We ran PET-OMAD-S (machine-learned potential) on W4V2CN5 in P3m1 and found that its K0 is 345 GPa.
We ran HSE on Rb₂CaZnF₆ in Fm3̄m, #225 and found that its theoretical minimum direct band gap is 8.374 eV.
We ran GGA-PBEsol on BaSn₃Pd in I4mm, #107 and found that its average DOS within approximately ±0.2 eV of the Fermi level is 0.341 states/eV per atom, its unscreened plasma energy averaged over polarisation directions is 4.554 eV, its ab-plane unscreened plasma frequency is 4.880 eV, its Drude plasma frequency for light polarized along c is 3.821 eV, its mean ρ0 × λ over crystal directions is 19.04 10⁻¹⁶ Ω m² and its product of resistivity and electron mean free path in the ab plane is 17.18 10⁻¹⁶ Ω m².
When HfSi₃C₄ in Amm2, #38 is calculated with r²SCAN, the ρ_calc is 5.505 g cm⁻³, the average nearest-neighbor distance is 1.919 angstrom, the a is 3.191 angstrom, the b lattice parameter is 6.466 angstrom, the lattice parameter c is 9.087 angstrom and the average nearest-neighbor distance at the 4-coordinate Hf site is 2.090 angstrom.
We ran r²SCAN on Na2AsH in I4mm and found that its average volume per atom is 21.5 Å³ per atom.
When ZrO in Fm3̄m, #225 (in the ZrC lattice) is calculated with HSE (remark: without LO-TO splitting), the highest optical phonon frequency at Γ is 319 cm⁻¹.
We ran r²SCAN on ordered AlSb₀.₇₅As₀.₂₅ in P4̄3m, #215 and found that its theoretical energy gap is 1.15 eV.
We ran rVV10 on PbSnS₂ in Amm2, #38 and found that its average volume per atom is 26.1 Å³ per atom.
When MgAl₂O₄ in Cmcm, #63 (+1% uniaxial deformation along [001], cell otherwise fixed) is calculated with evGW0@r2SCAN, the theoretical minimum direct band gap is 8.490 eV.
When Ta₃Nb₄ in I4/mmm, #139 (biaxially strained by +0.75% in the (110) plane) is calculated with HSEsol, the theoretical energy gap is 0.00 eV.
We ran r²SCAN on TaRuC in P6̄2m, #189 and found that its average volume per atom is 11.7 Å³ per atom.
When CdInGaSe₂Te₂ in C2, #5 is calculated with AM05, the directionally averaged hole effective mass (harmonic mean) is 0.242 m₀.
We ran r2SCAN+rVV10+SOC on Sb2S2Se in R-3m and found that its formation energy per atom is -0.27 eV/atom.
When wurtzite BP in P63mc (-0.8% uniaxial strain along [0001]) is calculated with PET-OMAD-S+D3(BJ) (machine-learned potential), the average volume per atom is 11.2 Å³ per atom. When unstrained BP (F-43m) is measured, the volume is 11.77 Å³/atom (diffraction).
When LuZrSbO₆ in P312, #149 is calculated with r2SCAN+D3(BJ), the wavenumber of the lowest-lying optical phonon at the Brillouin zone centre (negative if imaginary) is 81.99 cm⁻¹, the average high-frequency dielectric constant is 4.008, the polarization-averaged long-wavelength refractive index is 2.002 and the optical anisotropy Δn (ne − no) is -0.179.
We ran r2SCANh on AuCuIn₂O₄ in P6̄m2, #187 (under 4 GPa) and found that its theoretical minimum direct band gap is 2.279 eV.
When Pt₃Rh in P6₃/mmc, #194 is calculated with r²SCAN, the formation energy per atom is 0.06 eV/atom.
We ran GGA-PBEsol on In3BN2P2 in P-4m2 (-1.5% biaxial strain in the (001) plane) (remark: without LO-TO splitting) and found that its highest optical phonon frequency at Γ is 646 cm⁻¹.
We ran MS-B86bl on CaAg₄P₂ in Cmmm, #65 (biaxially strained by +0.8% in the (001) plane) and found that its average DOS within approximately ±0.2 eV of the Fermi level is 0.255 states/eV per atom.
We ran HSE on YZrZnCd in I4/mmm, #139 and found that its average DOS within approximately ±0.2 eV of the Fermi level is 0.627 states/eV per atom.
When SO₃ in P2₁/c, #14 ([001]–[010] shear strain: +4.5%) is calculated with r2SCAN+D3(BJ), the average nearest-neighbor distance is 1.463 angstrom, the minimum distance from O to its nearest neighbors is 1.407 angstrom and the longest O–neighbour distance in the first coordination sphere is 1.632 angstrom.
We ran r²SCAN on CsRbMg₃SiAs₄ in P2, #3 and found that its εs is 11.8.
When MgCd₂S₂Te in P3m1, #156 (under 6 GPa) is calculated with r²SCAN, the average volume per atom is 25.1 Å³ per atom.
When RaSrBr₄ in R3̄m, #166 (ε_biax = +3% in the (0001) plane, all other strains zero) is calculated with r²SCAN, the strain energy Es is 11.53 meV/atom and the average in-plane normal stress (+ tensile, − compressive) is 1.527 GPa.
We ran MACE-MPA-0 (machine-learned potential) on Ta₆BSi₂ in P6̄2m, #189 and found that its average volume per atom is 15.0 Å³ per atom.
We ran r²SCAN on CdMgSSe in P3m1 and found that its average volume per atom is 25.8 Å³ per atom.
When WPt2Cu in Pmmm (on the lattice of WRh2Cu) is calculated with HSE, the average DOS within approximately ±0.2 eV of the Fermi level is 0.530 states/eV per atom and the mean Fermi velocity ⟨vF⟩ is 5.080 10⁵ m/s.
When Pb₄CaTe₅ in I4/mmm, #139 is calculated with r2SCAN+SOC, the directionally averaged hole effective mass (harmonic mean) is 0.086 m₀.
When WNbO4 in Imm2 is calculated with SOGGA, the average volume per atom is 16.4 Å³ per atom.
We ran r²SCAN on Mg₄Zn₃CdIn₄ in P4̄3m, #215 and found that its ρ_calc is 5.339 g cm⁻³, its average nearest-neighbor distance is 2.777 angstrom, its a is 6.456 angstrom, its average distance between Zn and its 8 nearest neighbours is 2.770 angstrom and its average distance between Cd and its 8 nearest neighbours is 2.875 angstrom.
We ran MACE-MPA-0 (machine-learned potential) on layered perovskite Sr₂Nb₂O₇ in Cmc2₁, #36 and found that its average volume per atom is 14.5 Å³ per atom. Experiment gives it a volume of 13.58 Å³/atom (diffraction).
We ran HSE on Nb₄Al₃ in P6/mmm, #191 (remark: without LO-TO splitting) and found that its highest optical phonon frequency at Γ is 497 cm⁻¹.